DFT results

| formula | space group | system | functional | remark | result | lab value |
|---|---|---|---|---|---|---|
| Y2NiZn | P21/m | ε_[001] = -1.6%, uniaxial | MACE-MPA-0 (machine-learned potential) | - | average volume per atom 21.7 Å3/atom | - |
| CuFeBr2I2 | P1 | +1% (010) biaxial strain | r2SCAN+rVV10 | doubtful: it relaxed to a cell whose proportions differ from the given one's by over 8% | magnetic moment 0.00 μB per atom | - |
| HfZrGe2O8 | C2/m | - | MACE-MPA-0 (machine-learned potential) | - | lowest ω_opt(Γ) (< 0 if imaginary) 64.52 1/cm | - |
| C4H10Se | P21 | - | rVV10 | - | CBM effective mass 0.93 m0 | - |
| trifluorophosphine sulfide (PSF3) | Pmn21 | under 8 GPa pressure | DD-r2SCANH | - | computed E_gap 8.23 eV | - |
| Ti2Mo5Co | Pmmm | ε_[100] = +2%, uniaxial | HSEsol | - | magnetic moment 0.16 μB per atom | - |
| VAg2 | Immm | - | PBEsol | not the ground state; doubtful | density of states within about 0.2 eV of the Fermi energy 1.136 states/eV per atom; average Fermi velocity 1.987 10⁵ m/s; arithmetic mean of the Voigt and Reuss shear moduli 57.99 GPa; VRH Young's modulus 154.5 GPa; isotropic Poisson ratio (VRH) 0.332; aggregate compressional wave velocity VP 4.894 km/s | - |
| Hf3S5Se | Cm | - | HSE06+D3 | - | unit-cell edge length a 13.72 Å; b 3.636 Å; c lattice constant 8.771 Å; volumetric mass density 6.143 g/cc; mean nearest-neighbour (NN) spacing 2.538 Å; β (conventional cell) 106.8 deg | - |
| Sc2VPO8 | I-4m2 | under 6 GPa pressure | PBEsol+U | - | CBM effective mass 1.52 m0 | - |
| CsCl-type CoSi | Pm-3m | +1.6% uniaxial strain along [001], other dimensions held | rSCAN | - | average Fermi velocity 2.759 10⁵ m/s; spin polarisation near the Fermi level -61.26 %; maximum local spin moment 0.943 μB | - |
| Sc2Cu2Ga | P4/mbm | +1.2% uniaxial strain along [110] | r²SCAN | - | uniaxial normal stress (compression negative) 1.298 GPa | - |
| Cu2ZnGaTe4 | C2 | - | r²SCAN | - | average volume per atom 26.9 Å3/atom | - |
| ordered Hg0.75Zn0.25Te | Amm2 | - | MACE-MPA-0 (machine-learned potential) | - | average volume per atom 35.2 Å3/atom | - |
| IrCo3Ag | R3m | - | PBEsol+DMFT | - | largest long-lived d-shell local moment in the paramagnetic state 1.101 μB; largest instantaneous d-shell magnetic moment 1.718 μB; mass enhancement m*/m 2.465 | - |
| Pb5SnS5Se | Pm | ε_[100] = +1%, uniaxial | mBJ | - | computed Eg^dir 0.846 eV | - |
| Ru3Co2Rh3 | Pmm2 | under 5 GPa pressure | PBEsol | - | density of states within about 0.2 eV of the Fermi energy 1.219 states/eV per atom; spin polarisation near the Fermi level 2.76 %; maximum local spin moment 1.172 μB | - |
| FeMn2Si2 | Immm | - | HSE06 | doubtful: it relaxed to a cell whose proportions differ from the given one's by over 8% | density of states within about 0.2 eV of the Fermi energy 0.280 states/eV per atom; spin polarisation near the Fermi level -30.86 %; maximum local spin moment 3.929 μB | - |
| MnSnPAs | I212121 | - | HSE06 | not the ground state; doubtful: the result may owe much to the strain of another method's geometry | computed E_gap 0.00 eV | - |
| TaNi3Si2 | C2/m | - | HSE06 | - | computed E_gap 0.00 eV | - |
| Al2GeO | I-42d | - | MVS | - | density of states within about 0.2 eV of the Fermi energy 0.040 states/eV per atom | - |
| Nb2CSe2 | R-3m | +1% (0001) biaxial strain | r2SCAN+D3(BJ) | - | total energy per atom referenced to zero strain 3.033 meV per atom; average in-plane normal stress (+ tensile, − compressive) 2.887 GPa | - |
| CaPdGa | P21/c | +3% (100) biaxial strain | PET-OMat-S (machine-learned potential) | - | total energy per atom referenced to zero strain 7.318 meV per atom; average in-plane normal stress (+ tensile, − compressive) 1.750 GPa | - |
| TiMoGe | Pnma | uniaxial strain ∥ [010]: +2%, transverse dimensions constant | PBEsol | - | density of states within about 0.4 eV of the Fermi energy 0.557 states/eV per atom; total energy per atom referenced to zero strain 4.412 meV per atom; uniaxial normal stress (compression negative) 4.755 GPa | - |
| C3H9Br2ITe | C2/c | - | r²SCAN | - | formation energy per atom -0.24 eV per atom | - |
| Pt3Ni | P4/mmm | ε_[001] = +1.6%, uniaxial | PBEsol | - | average volume per atom 14.0 Å3/atom | - |
| In2GaAlO6 | Cm | - | PBEsol | - | static εr 14.0 | - |
| ScCdGa | P-6m2 | on the lattice of ScAgGa | r²SCAN | - | computed E_gap 0.00 eV | - |
| Ta5Hf2 | I4/mmm | - | MS1 | - | density of states within about 0.2 eV of the Fermi energy 1.442 states/eV per atom | - |
| Bi2Se2Te | Pm | - | rVV10 | - | average volume per atom 32.1 Å3/atom | Bi2Se2Te (R-3m): volume = 29.43 Å³/atom (diffraction) |
| Ti4PbSiN2 | P2/m | - | PBEsol+DMFT | - | largest long-lived d-shell local moment in the paramagnetic state 0.162 μB; largest instantaneous d-shell magnetic moment 1.569 μB; mass enhancement m*/m 1.200 | - |
| MnOBr | Pmmn | - | HSE06 | doubtful: it includes the strain energy of another functional's geometry | formation energy per atom -1.39 eV per atom | - |
| PtCu3 | Pm-3m | -1.5% uniaxial strain along [110] | HSE06 | doubtful | average Fermi velocity 8.364 10⁵ m/s | - |